Formula, Space group, Case, Functional, Remark, Theoretical bandgap energy [eV], measured
ordered Cd0.8Zn0.2S0.2Te0.8, Cm, -, GLLB-SC, -, 1.3, -
Pb2AlBiO6, Fm-3m, -, r²SCAN, doubtful: two programs disagree under PBEsol, 0.6, -
C18H12Br4, P-1, at 8 GPa, LDA, -, 1.0, -
C2N2Se, Cmce, at 6 GPa, SCAN+rVV10, -, 3.0, -
GaVS4, Pnc2, -, HSE06, doubtful: this method may have relaxed the cell to another structure than the given one, 0.6, -
Ba2Mg6Si2Ge, Amm2, -, HSE06, -, 0.0, -
2H delafossite CuAlO2, -, +2.25% shear deformation between [1-100] and [0001], GLLB-SC, -, 3.3, -
C2H6Zn, P2_1/c, keeping the C2H6Hg lattice, DD-r²SCANH, -, 7.1, -
IF3, P-1, -, r²SCANh, -, 3.0, -
MgC2, P4_2/mnm, ε_biax = +1.5% in the (100) plane, r²SCANh, -, 3.7, -
SrBi2O6, P-31m, at 7.5 GPa, MS-PBEl, -, 1.7, SrBi2O6 (P-31m) at ambient pressure: optical gap = 1.93 eV (diffuse reflectance)
Mn3NiAl4, Pmmm, -, SCAN+rVV10, -, 0.0, -
AlB2-type TaB2, -, ε_biax = -1.5% in the (10-10) plane, PBEsol+SOC, -, 0.0, "unstrained TaB2 (P6/mmm): band gap = 0 eV (metallic, no gap)"
MnFe5CoGe, P2/m, ε_biax = +2% in the (100) plane, HISS, -, 0.0, -
C4H8N2O2Te, P-1, -, HSE06+D3, -, 3.0, -
BaNbP2, R-3m, -, r²SCAN, -, 0.0, -
Sr2CdSb2, Cmc2_1, -, HSEsol, -, 1.1, -
C5Cl3MnO5Sn, P2_1/c, -, HSE06, -, 4.7, -
Rb4NaInLi2Te4, I-42m, -, TASK, -, 2.2, -
Sr3RuO6, C2/m, uniaxially strained by -1.5% along [100], WC, -, 0.0, -
Sn4C2TeSe, P-6m2, at 6 GPa, HSE06, -, 0.0, -
Ta2ReS4Se2, P3m1, -, LDA, -, 0.0, -
K2Ti4O9, C2/m, +2.4% uniaxial strain along [010], AM05, -, 3.2, unstrained K2Ti4O9 (C2/m): band gap = 3.54 eV (optical absorption edge)
Y2Co4Si3P, P4mm, -, PBEsol, -, 0.0, -